Simulation summary

Crystal; Space group; Case; experiment; Theory; Result
K2AgVS4; Fddd; structure from r2SCAN with the rVV10 vdW correction; -; PBEsol with its own U and V; calculated energy band gap 1.75 eV
CsPbI2Br; Pnma; -; -; rev-vdW-DF2; enthalpy of formation -1.13 eV atom⁻¹
kotoite (magnesium orthoborate); -; -; -; r2SCAN; ε_inf 2.75
hexagonal lanthanum(III) bromide; -; -; a = 7.965, c = 4.512 Å (diffraction); vdW-DF3-opt2; "a-axis lattice constant 7.912 angstrom; c lattice constant 4.498 angstrom"
B1 magnesia; -; with r2SCAN cell and atomic positions; refractive index = 1.7 (approximate); r2SCAN with independent particles and HSE06's gap, at 589 nm; "refractive index 1.70; optical birefringence 0.000"
cesium hexaiodostannate double perovskite; -; -; -; HSE06+D3; calculated direct band gap 0.77 eV
Heusler Rh2MnSn; Fm-3m; -; a = 6.252 Å (L21, 298 K); r2SCAN0; a-axis lattice constant 6.235 angstrom
Magnéli phase V5O9; -; -; volume = 9.99 Å³/atom (diffraction); revPBE+D3; average volume per atom 9.9 Å3/atom